Simulation summary

CaMgMnBi<sub>2</sub> [P-3m1, No. 164] / r2SCAN meta-GGA / calculated band gap: 0.64 eV
NaLi<sub>2</sub>BeAlS<sub>4</sub> [Pc, No. 7] / r2SCANh / calculated band gap: 3.99 eV
Cu<sub>2</sub>SiSe<sub>3</sub> [Cc, No. 9] / HSE06 hybrid DFT / calculated band gap: 1.45 eV
NaCuBr<sub>4</sub> [P-1, No. 2] / HSE06 hybrid DFT / calculated band gap: 0.83 eV
palladium(III) chloride [C2, No. 5] / HSE06 hybrid DFT / calculated band gap: 1.25 eV
TiNbH<sub>6</sub> [Pm-3, No. 200] / r2SCAN meta-GGA / calculated band gap: 0.00 eV
La<sub>4</sub>O<sub>4</sub>Se<sub>3</sub> [Amm2, No. 38] / DD-r2SCANH with spin-orbit coupling / calculated band gap: 2.46 eV [lab value: band gap = 1.9 eV (powder, diffuse reflectance)]
CsPd<sub>3</sub>Bi<sub>5</sub> [P6mm, No. 183] / r2SCAN meta-GGA / calculated band gap: 0.00 eV
KPrSiS<sub>4</sub> [P2<sub>1</sub>, No. 4] / HSE06 hybrid DFT (remark: 4f levels left out) / calculated band gap: 3.61 eV
Cs<sub>3</sub>NdTe<sub>3</sub> [C2/m, No. 12], no spin / DFT (PBE) (remark: 4f levels left out) / calculated band gap: 1.99 eV
gamma-phosphorus(V) nitride [Imm2, No. 44] / HSE06 hybrid DFT / calculated band gap: 3.79 eV [lab value: P3N5 (amorphous): optical gap = 5.1 eV (film, approximate value)]
RbLiSi<sub>2</sub>O<sub>5</sub> [Pca2<sub>1</sub>, No. 29] / DD-r2SCANH with spin-orbit coupling / calculated band gap: 9.14 eV
ScRu<sub>2</sub>C<sub>2</sub> [P-3m1, No. 164] / r2SCAN meta-GGA / calculated band gap: 0.00 eV
BiSeI [P3m1] / DD-RSH-CAM with spin-orbit coupling / calculated band gap: 0.88 eV [lab value: BiSeI (Pnma): optical gap = 1.28 eV (optical absorption)]
defect chalcopyrite mercury indium selenide / HSE06 hybrid DFT / calculated band gap: 1.46 eV [lab value: band gap = 1.45 eV]
SbSiTe3 [R-3, No. 148] / HSE06 hybrid DFT / calculated band gap: 0.93 eV [lab value: band gap = 0.6 eV (powder, optical absorption edge)]